DFT results

| compound | space group | system | theory | remark | result | measured |
|---|---|---|---|---|---|---|
| ReWSe4 | - | isolated sheet | PBEsol | - | E_vac − E_F 4.31 eV | - |
| PtFeTaTi | F-43m, #216 | with the lattice vectors of TiTaFeCo | r2SCAN | - | average nearest-neighbour interatomic distance 2.619 angstrom; average Pt-site bond length (8 nearest neighbors) 2.619 angstrom | - |
| niobium oxide diiodide (NbOI2) | C2/m, #12 | - | MACE-MPA-0+D3(BJ) (machine-learned potential) | - | lowest zone-centre optic mode frequency (negative when imaginary) -42.69 cm^-1 | - |
| NiCu3Ti2 | Cmmm, #65 | - | PBEsol | - | bulk modulus B 150 GPa | - |
| Cu7Co | Fm-3m, #225 | - | EAM (force field) | not the ground state | bulk modulus B 135 GPa | - |
| Lu3In5 | Cmmm | - | BEEF-vdW | - | DOS within ~0.2 eV of E_F 0.534 states/eV per atom | - |
| LiBa2PtO6 | P4/mmm | - | PBEsol | - | enthalpy of formation -1.51 eV atom⁻¹ | - |
| AlGa4Sb5 | Cm, #8 | uniaxial [0001] strain of +0.75% | r2SCAN | - | energy difference ΔE with respect to the unstrained lattice 0.483 meV atom⁻¹; uniaxial tensile stress (negative in compression) 0.749 GPa | - |
| BiNa2Cs | Pmmn, #59 | - | PBEsol | - | bulk modulus B 11 GPa | - |
| Pt2RhFe5 | I4/mmm, #139 | - | MS-PBEl | - | magnetic moment per atom 1.96 μ_B/atom | - |
| Ag2ZnAl2S5 | Cm | - | r2SCAN | - | density 3.952 g/cm^3; average nearest-neighbour interatomic distance 2.306 angstrom; a-axis length 20.01 angstrom; lattice parameter b 3.760 angstrom; c 5.777 angstrom; conventional unit cell angle β 106.7 degrees | - |
| BaLaFeRuO6 | I-4 | - | PBEsol+DMFT | - | largest local d moment surviving at long times in the paramagnet 4.642 μ_B; instantaneous d-shell moment (maximum over sites) 4.678 μ_B | - |
| SbP3N4 | Cm | - | PET-OMat-S (machine-learned potential) | - | enthalpy of formation 0.11 eV atom⁻¹ | - |
| VPt4S3Se7 | P3m1 | - | rev-vdW-DF2 | - | DOS within ~0.4 eV of E_F 0.340 states/eV per atom; near-E_F spin polarization 44.38 %; maximum local spin moment 1.399 μ_B | - |
| LaYO2Te | I4mm | -2.4% biaxial strain in the (001) plane | HSE06 | - | a-axis length 3.916 angstrom; c 13.04 angstrom; density 6.435 g/cm^3; average nearest-neighbour interatomic distance 2.495 angstrom; shortest bond length from Te to its first coordination sphere 3.440 angstrom; longest Te bond length in the first coordination shell 4.478 angstrom | - |
| BaAl2Hf2O8 | P-3 | on the lattice of BaAl2Ti2O8 | HSEsol | - | computed minimum direct band gap 5.979 eV; directional harmonic mean hole mass ⟨1/m_h*⟩⁻¹ 3.755 m_e | - |
| Ac2O3 | P-3m1 | -3% biaxial strain in the (0001) plane | PBEsol | - | cell volume per atom 17.4 Å^3/atom | unstrained Ac2O3 (P-3m1): volume = 18.16 Å³/atom (diffraction) |
| Al3AgTi | P3m1, #156 | at 15 gigapascals | PBEsol+DMFT | - | computed E_g 0.00 eV | - |
| cubic perovskite sodium niobium oxide | - | at 4 gigapascals | WC | without LO-TO splitting | highest optical phonon frequency at Γ 563 cm^-1 | - |
| Cd3PbS4 | Pm, #6 | - | LAK | - | enthalpy of formation -0.83 eV atom⁻¹ | - |
| In2GeF4 | I4/mmm, #139 | - | GW (G0W0@PBEsol) | - | computed minimum direct band gap 2.881 eV; median ħω of optical transitions 4.936 eV | - |
| AlCuCo | I4mm, #107 | uniaxial [100] strain of -0.75% | PBEsol | - | DOS within ~0.2 eV of E_F 0.522 states/eV per atom; average electron speed at the Fermi level 3.632 10⁵ m/s | - |
| SiCl3 | R-3, #148 | - | rev-vdW-DF2 | - | cell volume per atom 28.4 Å^3/atom | - |
| PbSi6C3Ge4 | Cm, #8 | - | SevenNet-0 (machine-learned potential) | - | Voigt–Reuss–Hill shear modulus 20.24 GPa; Young's modulus (Voigt–Reuss–Hill average) 54.98 GPa; Poisson's ratio ν_H in the Hill approximation 0.358; longitudinal acoustic velocity (polycrystalline average) 4.286 km/s; isotropic aggregate V_S 2.015 km/s; Debye temperature Θ_D from the average sound velocity 264.1 K | - |